Simulation summary

With r2SCAN meta-GGA, we obtain for orthorhombic Ge1 Hf1 S8 Si2 (space group Cmm2) a ΔHf of -0.58 eV/atom.
With optB86b-vdW, we obtain for triclinic Al1 Ga1 N1 P1 (space group P1) a computed VBM–CBM gap of 0.00 eV.
With DFT (PBEsol), we obtain for trigonal Cd3 Hg3 Se5 Te1 (space group P3m1) a bulk modulus K of 50 GPa.
With r2SCAN+SOC, we obtain for orthorhombic Ag1 Au1 Se6 Sr2 Y2 (space group Amm2) (remark: doubtful: it includes the strain energy of another functional's geometry) a ΔHf of -1.72 eV/atom.
With SevenNet-l3i5 (machine-learned potential), we obtain for TaRhIr2 (space group P4/mmm) a softest optical mode frequency at q = 0 (negative if unstable) of 83.75 cm^-1.
Calculations on SiSbTe3 (space group R-3) with DFT-LDA yield an atomic volume of 30.8 Å^3/atom.
Calculations on MoSi2-type Au2Al (under uniaxial strain of -0.8% in the [110] direction) with PET-OMat-S (machine-learned potential) (remark: without LO-TO splitting) yield a maximum zone-center phonon frequency (no LO-TO splitting) of 195 cm^-1.
Calculations on monoclinic Al1 As6 B1 Ga1 In3 (space group Cm) with HSE06 hybrid DFT yield an atomic volume of 23.7 Å^3/atom.
Calculations on monoclinic Cd3 Mg1 Se1 Te3 (space group Pm) with LAK (remark: doubtful: it includes the strain energy of another functional's geometry) yield a ΔHf of -0.75 eV/atom.
With DFT (PBEsol), we obtain for In4NAs3 (space group Cm) a ΔHf of -0.04 eV/atom.
Calculations on monoclinic Fe3 Mn2 Ni1 Pt6 (space group C2/m) with DFT (PBEsol) (remark: not the ground state) yield an atomic volume of 13.6 Å^3/atom.
Calculations on tetragonal Ir1 Mo1 (space group P4/mmm) with r2SCAN meta-GGA yield an atomic volume of 14.8 Å^3/atom. Measurements on Ir1 Mo1 (Pmma) find a volume of 14.64 Å³/atom (diffraction).